Computed values

Ga₂In₂La₃ (C2/m), (010) surface, slab thickness = 10.4 Å by BLYP (remark: doubtful: it includes the strain energy of another functional's geometry) → surface energy 0.69 J/m²
SnIr₃ (P4/mmm) by DFT (PBEsol) → mean atomic volume 15.3 Å^3/atom
CoMnVSi (F4̄3m) by DFT (PBEsol) → mean atomic volume 10.9 Å^3/atom
chromium nitride (CrN) (P6₃/mmc), (112̄0) surface, slab thickness = 4.0 Å by DFT (LDA) (remark: doubtful: it includes the strain energy of another functional's geometry) → surface energy 3.31 J/m²
TcCsCl₆ (R3̄m), barium incorporated on the cesium sublattice (Ba_Cs), 1 out of 4 by optB88-vdW (remark: doubtful: the average over energy may be far from the value at the Fermi level itself, and can even change the other way) → electronic DOS in a window of about ±0.4 eV centered on the Fermi energy 0.866 states/eV per atom
IrTi₃O (Cmcm), manganese incorporated on the iridium sublattice (Mn_Ir), 1 out of 6 by PBEsol+DMFT → largest persistent d-electron local moment in the paramagnet 0.295 Bohr magnetons, maximum short-time (τ = 0) d-shell moment 2.038 Bohr magnetons
NiTaSi (P6̄2m), (101̄0) surface, slab thickness = 5.3 Å by hybrid DFT (HSE06) → electronic DOS in a window of about ±0.2 eV centered on the Fermi energy 0.494 states/eV per atom
CaMgCu (P4/nmm), (100) surface, 16.9 Å film by hybrid DFT (HSE06) → workfunction 3.02 eV
Ga₄PdIr₃Y₂ (P4̄m2), neutral gallium monovacancy (V_Ga) (site 1 of 3), 30-atom host supercell, chemical potentials taken from the elemental phases by DFT (PBEsol) → energy of formation 1.51 eV
Sc6Al2O (Fm-3m) by r²SCAN+rVV10 → electronic DOS in a window of about ±0.4 eV centered on the Fermi energy 0.945 states/eV per atom
In4AlAs5 (I-4), (100) surface, 14.2 Å film by hybrid DFT (HSE06) → IP 4.95 eV
GaSc₅N₆ (C2/m) by DFT (r2SCAN) → cell parameter a 5.478 Å, cell length b 9.483 Å, c-axis lattice parameter 5.476 Å
V₃Ag₂S₆Se (P6̄2m), (101̄0) surface, slab thickness = 14.1 Å by r²SCAN+rVV10 → calculated energy gap 0.00 eV
Ni₂PtFe (I4/mmm) by PET-OMat-S (machine-learned potential) → formation energy per atom -0.15 eV atom⁻¹
AgFe₅Ge₂ (R3m), close dopant pair by optB86b-vdW (remark: doubtful: it includes the strain energy of another functional's geometry) → pair interaction energy (negative = attractive) -0.182 eV
BiAu₄Ba (F4̄3m) by HISS → electronic DOS in a window of about ±0.4 eV centered on the Fermi energy 0.243 states/eV per atom, shear modulus (VRH average) 24.28 GPa, isotropic Young's modulus in the Voigt–Reuss–Hill (VRH) scheme 66.46 GPa, elastic stiffness constant C11 112.0 GPa, elastic stiffness constant C12 70.79 GPa, elastic stiffness constant C44 27.10 GPa
NiYF₅ (C2/c), (110) surface, slab thickness = 10.1 Å by DFT (PBEsol) (remark: not the ground state) → electron affinity 6.21 eV
Zn₅SSe₂Te₂ (I4̄m2) by PET-OMAD-S (machine-learned potential) → mean atomic volume 23.8 Å^3/atom
Cu₃AsTe₄ (I4̄2m), bismuth incorporated on the arsenic sublattice (Bi_As), 1 out of 4 by HSE12 → electronic DOS in a window of about ±0.4 eV centered on the Fermi energy 0.115 states/eV per atom
Fe₂CaBa₃O₉ (P3̄m1), aluminum incorporated on the iron sublattice (Al_Fe), 1 out of 4 by DFT (r2SCAN) (remark: doubtful) → substitution energy -1.71 eV
magnesium orthogermanate (Mg₂GeO₄) (Fd3̄m) by DFT (r2SCAN) → cell parameter a 8.248 Å; vs measured: a = 8.225 Å (spinel)
Pt₃Sc₂Ca (P4/mmm), cadmium incorporated on the calcium sublattice (Cd_Ca), 1 out of 4 by DFT (r2SCAN) → substitution energy 0.95 eV
AuNi₇PdAgSr₂ (P6̄m2) by BEEF-vdW (remark: doubtful: it includes the strain energy of another functional's geometry) → energy relative to the composition-weighted average of Sr₂AgPdAu₈ and Sr₂AgPdNi₈ in their P6̄m2 forms 16.53 meV atom⁻¹
IrTiGe (P6̄m2), gallium incorporated on the germanium sublattice (Ga_Ge), 1 out of 12 by r²SCAN+D3(BJ)+SOC → electronic DOS in a window of about ±0.4 eV centered on the Fermi energy 0.596 states/eV per atom
TlK₂PO₄ (Imm2), (100) surface, slab thickness = 11.3 Å by DFT (r2SCAN) → electron affinity 0.98 eV
Ni₂PdCo₃ (P6̄m2), (112̄0) surface, slab thickness = 7.6 Å by r²SCAN+rVV10 → net spin moment 1.30 μ_B/atom
Cr₈W (I4/mmm), (110) surface, slab thickness = 12.1 Å by TASK → electronic DOS in a window of about ±0.2 eV centered on the Fermi energy 0.783 states/eV per atom
Y₂Ge₂Bi (P4/mbm), neutral germanium monovacancy (V_Ge), 30-atom host supercell, chemical potentials taken from the elemental phases by DFT (PBEsol) → energy of formation 0.93 eV
Pd₂CoFe (I4/mmm), neutral iron monovacancy (V_Fe), supercell of 32 atoms by DFT (PBEsol) → electronic DOS in a window of about ±0.4 eV centered on the Fermi energy 0.925 states/eV per atom, spin polarisation of the electronic states near the Fermi level -61.01 %, cell spin magnetic moment 40.78 Bohr magnetons, largest on-site spin moment 3.044 Bohr magnetons
BiSn₃In₃Cu₄Sb (Pm) by hybrid DFT (HSE06) → calculated energy gap 0.00 eV
strontium orthostannate (Sr₂SnO₄) (P4₂/ncm), arsenic incorporated on the oxygen sublattice (As_O) (site 3 of 3), 1 out of 16 by AM05 → calculated maximum bandgap in the neighbourhood of the Fermi energy 1.665 eV, calculated HOMO-LUMO energy gap ΔE_HL 0.000 eV; vs measured: undoped Sr2SnO4 (Cmce): optical gap 4.6 eV (roughly, at an unstated temperature, by optical absorption)
HfBiCuS₄ (Imma) by DFT (PBEsol) → calculated maximum bandgap in the neighbourhood of the Fermi energy 0.275 eV, calculated HOMO-LUMO energy gap ΔE_HL 0.275 eV